{"formula": "AuGe4P2", "sg": "#12", "xc": "DFT (r2SCAN)", "volumetric mass density [g cm⁻³]": 6.561, "average nearest-neighbour interatomic distance [Å]": 2.408, "unit cell dimension a [Å]": 13.53, "b [Å]": 3.538, "c [Å]": 6.267, "interaxial angle β in the conventional cell [deg]": 112.0}
{"formula": "antiperovskite Lu3AlC", "sg": "Pm-3m", "xc": "DFT (r2SCAN)", "volumetric mass density [g cm⁻³]": 8.857, "average nearest-neighbour interatomic distance [Å]": 2.560, "unit cell dimension a [Å]": 4.728, "avg. NN distance at the Al site (12 neighbors) [Å]": 3.343}
{"formula": "GaAl4NAs4", "sg": "#44", "xc": "DFT (r2SCAN)", "volumetric mass density [g cm⁻³]": 4.079, "average nearest-neighbour interatomic distance [Å]": 2.241, "unit cell dimension a [Å]": 3.868, "b [Å]": 19.39, "c [Å]": 5.333, "avg. NN distance at the N site (4 neighbors) [Å]": 2.060}
{"formula": "Ta-Ga compound Ta5Ga6", "sg": "#65", "xc": "DFT (r2SCAN)", "volumetric mass density [g cm⁻³]": 12.36, "average nearest-neighbour interatomic distance [Å]": 2.626, "unit cell dimension a [Å]": 4.459, "b [Å]": 27.96, "c [Å]": 2.850, "average first-shell bond length around the Ta site [Å]": 2.909}
{"formula": "ordered CsMgZn3As1.5P1.5", "sg": "#42", "case": "Fmm2 ordering, 47% unlike pairs", "xc": "hybrid DFT (HSE06)", "volumetric mass density [g cm⁻³]": 4.526, "average nearest-neighbour interatomic distance [Å]": 2.657, "unit cell dimension a [Å]": 8.330, "b [Å]": 8.491, "c [Å]": 21.25}
{"formula": "lithium aluminum oxide LiAlO2", "sg": "#122", "experiment": "LiAlO2 (phase not stated): density 2.554 g/cm³", "xc": "DFT (r2SCAN)", "volumetric mass density [g cm⁻³]": 2.724, "average nearest-neighbour interatomic distance [Å]": 1.821, "unit cell dimension a [Å]": 4.394, "c [Å]": 8.326, "avg. NN distance at the Li site (4 neighbors) [Å]": 1.986}
{"formula": "Ta4Fe2NiPtSn4", "sg": "#82", "xc": "hybrid DFT (HSE06)", "volumetric mass density [g cm⁻³]": 12.04, "average nearest-neighbour interatomic distance [Å]": 2.551, "unit cell dimension a [Å]": 6.004, "c [Å]": 11.96, "avg. NN distance at the Ta site (10 neighbors) [Å]": 2.839}
{"formula": "Ba2YNbO6", "sg": "Fm-3m", "case": "+0.8% biaxial strain in the (001) plane", "experiment": "unstrained Ba2YNbO6 (Fm-3m): density 6.11 g/cm³", "xc": "DFT (r2SCAN)", "volumetric mass density [g cm⁻³]": 5.991, "average nearest-neighbour interatomic distance [Å]": 2.222, "shortest Y–neighbor distance in the first coordination shell [Å]": 2.224, "maximum first-shell Y–neighbour separation r_max [Å]": 2.256, "relative change in the (001) interplanar spacing [%]": -0.400}
{"formula": "rhodium copper fluoride RhCuF6", "sg": "#8", "xc": "r2SCAN+rVV10", "volumetric mass density [g cm⁻³]": 4.959, "average nearest-neighbour interatomic distance [Å]": 1.930, "unit cell dimension a [Å]": 9.756, "b [Å]": 8.150, "c [Å]": 7.719, "interaxial angle β in the conventional cell [deg]": 113.4}
{"formula": "calcium chromium oxide Ca2CrO4", "sg": "#139", "case": "ferromagnetic (101) sheets with alternating magnetization", "xc": "DFT (PBEsol)", "volumetric mass density [g cm⁻³]": 4.077, "average nearest-neighbour interatomic distance [Å]": 1.983}
{"formula": "CoPS3", "sg": "#12", "experiment": "a = 5.844, b = 10.127, c = 6.562 Å (monoclinic C2/m, diffraction, on the paper's own axes)", "xc": "r2SCAN+rVV10", "volumetric mass density [g cm⁻³]": 3.547, "average nearest-neighbour interatomic distance [Å]": 2.116, "unit cell dimension a [Å]": 5.733, "b [Å]": 9.920, "c [Å]": 6.414, "interaxial angle β in the conventional cell [deg]": 107.2}
{"formula": "strontium tungsten fluoride SrWF6", "sg": "#225", "xc": "DFT (PBEsol)", "volumetric mass density [g cm⁻³]": 3.877, "average nearest-neighbour interatomic distance [Å]": 2.015, "unit cell dimension a [Å]": 8.708, "avg. NN distance at the W site (6 neighbors) [Å]": 1.961}
{"formula": "Ir2As5O12", "sg": "#12", "xc": "DFT (PBEsol)", "volumetric mass density [g cm⁻³]": 6.895, "average nearest-neighbour interatomic distance [Å]": 1.891, "unit cell dimension a [Å]": 13.34, "b [Å]": 5.604, "c [Å]": 6.754, "interaxial angle β in the conventional cell [deg]": 114.9}
{"formula": "cesium erbium vanadium oxide Cs3ErV2O8", "sg": "#164", "xc": "DFT (PBEsol)", "volumetric mass density [g cm⁻³]": 5.085, "average nearest-neighbour interatomic distance [Å]": 2.031, "unit cell dimension a [Å]": 6.051, "c [Å]": 8.196, "average first-shell bond length around the Cs site [Å]": 3.251}
{"formula": "TiFe6Ge4Si2", "sg": "#191", "xc": "DFT (PBEsol)", "remark": "doubtful", "volumetric mass density [g cm⁻³]": 7.467, "average nearest-neighbour interatomic distance [Å]": 2.427, "unit cell dimension a [Å]": 4.894, "c [Å]": 7.823, "avg. NN distance at the Ti site (20 neighbors) [Å]": 2.966}
{"formula": "RaSrSTe", "sg": "#8", "xc": "hybrid DFT (HSE06)", "volumetric mass density [g cm⁻³]": 5.330, "average nearest-neighbour interatomic distance [Å]": 3.228, "unit cell dimension a [Å]": 16.27, "b [Å]": 9.380, "c [Å]": 9.447, "interaxial angle β in the conventional cell [deg]": 125.1}